Calculations on MoS3TeW in Pm, monoclinic with r2SCAN+D3(BJ) yield a volume of 20.0 Å³ per atom.

With PBE, we obtain for Li4Zn4AsP3 in P-43m a volume of 16.3 Å³ per atom.

Calculations on Mo4SSe7 in Cm with rev-vdW-DF2 yield a volume of 20.2 Å³ per atom.

Calculations on rock-salt ScSe in Fm-3m with PBEsol yield a volume of 19.6 Å³ per atom. Experimentally, it has a volume of 20.09 Å³/atom (diffraction).

With PET-OMAD-S (machine-learned potential), we obtain for zirconium sulfide (ZrS) in P4/nmm, tetragonal a volume of 17.2 Å³ per atom. When ZrS (P4/nmm) is measured, the volume is 19.88 Å³/atom (diffraction).

Calculations on LiCuHgI4 in P222 with PBE yield a volume of 36.7 Å³ per atom.

With PET-MAD-S 1.6+D3(BJ) (machine-learned potential), we obtain for GaIn3Se3Te in P3m1, trigonal a volume of 29.4 Å³ per atom.

With PET-OMat-S (machine-learned potential), we obtain for Mg2N4SiSn in I-4, tetragonal a volume of 12.5 Å³ per atom.